First-principles data

HSE06@PBE run on trigonal Hf2ZrSe6 [P-3m1], biaxially strained by +0.8% in the (0001) plane finished: calculated Eg^dir = 1.981 eV
HSE06@PBE run on In4Se3S, free-standing 2D crystal, ε_biax = +4% in plane finished: calculated Eg^dir = 1.502 eV
DFT-HSE06 run on tetragonal In2PAs [P-4m2] finished: calculated Eg^dir = 0.634 eV
HSEsol run on zinc-blende CdS [F-43m] finished: calculated Eg^dir = 2.041 eV; vs measured: band gap 2.42 eV (sphalerite, 298 K)
B3LYP run on Mg3Cd4HgSe8 [Pm] finished: calculated Eg^dir = 2.252 eV
WC run on trigonal CsRbCl2 [P-3m1], biaxially strained by +1% in the (0001) plane finished: calculated Eg^dir = 4.990 eV
GW (G0W0@PBEsol) run on wurtzite ZnS [P63mc], +2.25% uniaxial strain along [0001], other dimensions held finished: calculated Eg^dir = 3.205 eV; vs measured: unstrained ZnS (2H, P63mc): band gap 3.91 eV (2 K, gap at Gamma)
HSE06@PBE run on trigonal Al8Te4Se3S [P3m1] finished: calculated Eg^dir = 1.839 eV
HSE06@PBE run on trigonal Ga2AlN3 [P3m1], biaxially strained by -1.2% in the (10-10) plane finished: calculated Eg^dir = 3.541 eV; vs measured: Ga2AlN3 (alloy, P63mc): band gap 4.09 eV (film, photoluminescence peak)
GW (G0W0@PBEsol) run on orthorhombic Ta2O5 [Cmmm] finished: calculated Eg^dir = 4.170 eV; vs measured: Ta2O5 (Amm2): band gap 4.0 eV (powder, diffuse reflectance)
DFT (LDA) run on K2Zn6O7 [P42/mnm], -1.5% biaxial strain in the (100) plane finished: calculated Eg^dir = 0.748 eV
DFT-r2SCAN run on La2ScAlO6 [P4/mmm], at 2 GPa finished: calculated Eg^dir = 3.408 eV